Calculated properties

perovskite potassium tantalate; PBE0; calculated smallest valence-to-conduction band gap at the same k-point 4.898 eV; vs lab value: smallest direct gap 4.35 eV (single crystal, spectroscopic ellipsometry)
ScZnInO4 (R3m); GGA-PBE; calculated smallest valence-to-conduction band gap at the same k-point 1.764 eV
H2ZnSO5 (P-1), ε_biax = -3.6% in the (100) plane; GGA-PBEsol; calculated smallest valence-to-conduction band gap at the same k-point 4.656 eV
cubic Ag2O (Pn-3m); PBEsol0; calculated smallest valence-to-conduction band gap at the same k-point 1.929 eV; vs lab value: band gap 1.2 eV
Cu2InScO4 (P-3m1); MS2; calculated smallest valence-to-conduction band gap at the same k-point 1.347 eV
ordered Na0.4Li0.6F (I4/mmm), +3% (001) biaxial strain, out-of-plane dimension fixed; PW91; calculated smallest valence-to-conduction band gap at the same k-point 6.689 eV
zinc-blende ZnS, -0.8% uniaxial strain parallel to [001]; GW (G0W0@PBE); calculated smallest valence-to-conduction band gap at the same k-point 3.111 eV; vs lab value: unstrained ZnS (zincblende, F-43m): band gap 3.54 eV (300 K, direct)
yttrium tantalate (Cmc21), under 10 GPa pressure; LDA+U; calculated smallest valence-to-conduction band gap at the same k-point 3.588 eV; vs lab value: YTaO4 (C2/c) at ambient pressure: band gap 5.0 eV (transmittance)
InAlSb2 (P3m1), +2% uniaxial strain along [11-20]; r²SCAN; calculated smallest valence-to-conduction band gap at the same k-point 0.707 eV
KLiTa2O6 (R3), +0.75% biaxial strain in the (0001) plane; HSE; calculated smallest valence-to-conduction band gap at the same k-point 4.224 eV
TaNbO5 (Pmn21), ε_biax = +0.8% in the (001) plane; optB88-vdW; calculated smallest valence-to-conduction band gap at the same k-point 2.806 eV
ordered Ge0.5Si0.5O2 (C2); GW (G0W0@PBE); calculated smallest valence-to-conduction band gap at the same k-point 7.426 eV